Calculated properties

[PBE] ScSbO4 (Cmmm), +5.4% shear strain between [001] and [010] (remark: doubtful: the differences between the cells may be largely numerical noise or rounding): hole mass (harmonic mean over directions) = 1.742 m_e
[PBEsol] CoNi3Si4 (#6): volume = 12 Å³ per atom
[MACE-MPA-0 (machine-learned potential)] rocksalt CsF (#225), (001) in-plane biaxial strain of +1% (remark: without LO-TO splitting): highest zone-center phonon = 112 cm⁻¹; vs experimental value: CsF (Fm-3m): highest zone-centre phonon = 127 cm⁻¹ (film, far-infrared transmission)
[SevenNet-0 (machine-learned potential)] LuScTe2 (#166): lowest optical phonon at the zone centre (negative if imaginary) = 75.64 cm⁻¹
[r²SCAN+rVV10] cubic perovskite SrCrO3 (Pm-3m): volume = 11 Å³ per atom
[rev-vdW-DF2] NbTiSe2Te2 (#156): density of states within about 0.2 eV of the Fermi level = 0.718 states/eV per atom
[PBE] VWN2 (#44), +1.6% [001] uniaxial strain: lattice constant a = 2.820 Å, lattice constant b = 5.508 Å, lattice constant c = 4.958 Å, density = 11.33 g/cm³, mean distance to the nearest neighbour = 2.135 Å, shortest distance from V to its first shell of neighbours = 2.139 Å
[PET-MAD-S 1.6 (machine-learned potential)] cuprite (Cu2O), (111) in-plane biaxial strain of +2%: energy relative to the unstrained cell = 1.682 meV/atom, mean in-plane stress, positive in tension = 1.148 GPa
[PBEsol] Tl2MoO6 (P-31m), on the lattice of In2MoO6: lowest optical phonon at the zone centre (negative if imaginary) = -51.88 cm⁻¹, mean electronic relative permittivity = 8.816, long-wavelength refractive index (mean over directions) = 2.969
[rev-vdW-DF2] NiZnN2Cl2 (#38), under an applied pressure of 4 GPa: volume = 14 Å³ per atom
[r²SCAN+rVV10] GeBi4Te7 (#164), under an applied pressure of 4 GPa: volume = 31 Å³ per atom
[PBEsol] ordered NaMnP0.25As0.75 (#25), NM calculation: density of states within about 0.4 eV of the Fermi level = 0.959 states/eV per atom, energy relative to the ferromagnetic start = 173.5 meV per Mn atom